Computed values

At the HSE06 level, zirconium tantalum silicide (ZrTa2Si2) in P4/mbm (remark: without LO-TO splitting) shows a highest zone-center phonon frequency of 466 cm⁻¹.
At the PET-OMat-S (machine-learned potential) level, D019 Fe3Sn shows a volume of 13.9 Å³ per atom. Measurements on Fe3Sn (P63/mmc) find a volume of 13.98 Å³/atom (diffraction).
At the TM level, CuIn2 intermetallic in I4/mcm (keeping the AuIn2 lattice) shows a density of states within about 0.2 eV of the Fermi level of 0.398 states/eV per atom.
At the MS-B86bl level, ZrSi2C3 in Pmm2 shows a formation energy of -0.03 eV per atom.